PBE+D3(BJ) gives CaIn$_{2}$Si$_{2}$ (P4mm) (+1.5% [001] uniaxial strain) a volume of 28 Å³ per atom.

GGA-PBE predicts that Sn2GeSi (Pmm2) (remark: doubtful) has a density of states within about 0.2 eV of the Fermi level of 0.073 states/eV per atom.

PBE+U gives Ag$_{2}$MnSiO$_{5}$ (P4/nmm) a lattice constant a of 6.488 Å and a lattice constant c of 5.425 Å.

GGA-PBE gives CdZnW$_{2}$O$_{8}$ (P2) a shortest distance from W to its first shell of neighbours of 1.801 Å and a longest distance from W to its first shell of neighbours of 2.120 Å.

LDA predicts that a sheet of WNBr (remark: doubtful) has a work function of 5.4 eV.

PBE+D3(BJ) gives Hf$_{3}$ZrS$_{8}$ (C2/m) (+2% [001] uniaxial strain) a volume of 22 Å³ per atom.

GGA-PBE predicts that Na$_{6}$GeO (P$\bar{6}$m2) has a volume of 23 Å³ per atom.

r2SCAN+rVV10 gives AgSb$_{2}$AlTe$_{5}$ (P3m1) a volume of 29 Å³ per atom.

GFN1-xTB (tight binding) gives NbWS3Se (C2/m) (+1.5% biaxial strain in the (100) plane, other dimensions held) (remark: doubtful: the cells may differ in a second way, such as a distortion that only some of them made, so their differences needn't come from the stated change) a density of states within about 0.4 eV of the Fermi level of 0.564 states/eV per atom and an energy relative to the unstrained cell of 3.895 meV/atom.

PET-OMAD-S (machine-learned potential) predicts that Sn3Si5 (P3m1) has a formation energy of 0.1 eV per atom.

CHGNet 0.3.0+D3(BJ) (machine-learned potential) predicts that ZrMoO5 (Pm) (-0.5% biaxial strain in the (010) plane) has a volume of 14 Å³ per atom.

SevenNet-l3i5+D3(BJ) (machine-learned potential) predicts that NaInBr$_{4}$ (P3m1) (-1.5% [11$\bar{2}$0] uniaxial strain) (remark: without LO-TO splitting) has a highest zone-center phonon frequency of 186 cm⁻¹.

HSE06@PBE gives Ga2SeS (P-6m2) (-1.5% biaxial strain in the (0001) plane) a calculated smallest direct gap of 2.232 eV.

GGA-PBE predicts that MgZnSe$_{2}$ (R3m) has a density of 4.072 g/cm³, a mean distance to the nearest neighbour of 2.512 Å, a lattice constant a of 4.145 Å, a lattice constant c of 20.36 Å and a shortest distance from Zn to another atom of 2.483 Å.

GGA-PBE gives ZrNiGe$_{2}$ (Pmn2$_{1}$) (+1% equibiaxial strain in (001)) a lattice constant a of 3.988 Å, a lattice constant b of 6.155 Å, a lattice constant c of 5.464 Å, a density of 7.311 g/cm³, a mean distance to the nearest neighbour of 2.513 Å and a shortest distance from Ni to its first shell of neighbours of 2.445 Å.

MACE-MPA-0 (machine-learned potential) gives Co$_{4}$B$_{3}$ (C2/c) (+3% equibiaxial strain in (100)) an energy relative to the unstrained cell of 20.07 meV/atom and a mean in-plane stress, positive in tension of 11.78 GPa.

optB88-vdW predicts that A15 Ta$_{3}$Au (+1.5% equibiaxial strain in (001)) has a density of states within about 0.2 eV of the Fermi level of 1.400 states/eV per atom.

GGA-PBEsol gives Na2CoNiO4 (P-3m1) (-0.8% biaxial strain in the (0001) plane) a volume of 9 Å³ per atom.

GGA-PBE gives a sheet of BiTeCl an electron affinity of 4.4 eV.

PET-OMat-S+D3(BJ) (machine-learned potential) gives Al$_{2}$SeS (P6$_{3}$mc) a formation energy of -0.8 eV per atom.

PBE0@PBE predicts that a sheet of In3Al2GaSe4Te2 (+1.5% uniaxial strain along a shortest lattice vector) has an ionization potential of 6.5 eV.

EAM (force field) predicts that fcc Ag has a volume of 17 Å³ per atom. Experimentally, it has a volume of 17.05 Å³/atom (293 K, diffraction).

PET-OMAD-S (machine-learned potential) predicts that TiMo7 (C2/m) (-1% uniaxial strain along [001]) has an energy relative to the unstrained cell of 0.818 meV/atom and a uniaxial stress, positive in tension of -1.835 GPa.

r²SCAN gives C15 TaV2 (Fd-3m) (+2% uniaxial strain along [001]) a density of 10.45 g/cm³, a mean distance to the nearest neighbour of 2.637 Å, a shortest distance from Ta to its first shell of neighbours of 2.929 Å, a longest distance from Ta to its first shell of neighbours of 3.080 Å and a mean transverse strain of -0.759 %.

LDA gives Sn$_{3}$HgSe$_{4}$ (R$\bar{3}$m) (remark: doubtful: it includes the strain energy of another functional's geometry) a formation energy of -0.3 eV per atom.

GGA-PBEsol gives La$_{8}$Te (P$\bar{6}$2m) (+4.5% equibiaxial strain in (11$\bar{2}$0)) a volume of 35 Å³ per atom.

GGA-PBE gives Hf$_{2}$Zr$_{2}$NbN$_{5}$ (I4/mmm) (+1% equibiaxial strain in (110)) a density of states within about 0.2 eV of the Fermi level of 0.315 states/eV per atom, an energy relative to the unstrained cell of 4.351 meV/atom and a mean in-plane stress, positive in tension of 6.003 GPa.

MS2 predicts that HfNiSi$_{4}$ (Amm2) (P = 4 GPa) has a volume of 14 Å³ per atom.

PBE+U gives LiMnF$_{5}$ (C2/c) a calculated gap between filled and empty bands at the mesh's k-points, which can be wider than the band gap (0 if under 0.1 eV) of 1.41 eV.

GGA-PBEsol gives NbTiO$_{4}$ (Pc) a net magnetic moment of 0.1 μB per atom.

LDA+U gives H$_{2}$NiO$_{2}$ (P$\bar{3}$m1) an elastic constant C44 of 43.52 GPa, a largest spin moment on one atom of 1.679 μB and a Poisson's ratio (Hill average) of 0.252. Measurements on it find an ordered moment of 2 μB (beta, brucite type, powder, for Ni, neutron diffraction).

rev-vdW-DF2 predicts that a sheet of WSeTe (+4.8% biaxial strain in its plane) has a lowest optical phonon at the zone centre (negative if imaginary) of 130.9 cm⁻¹.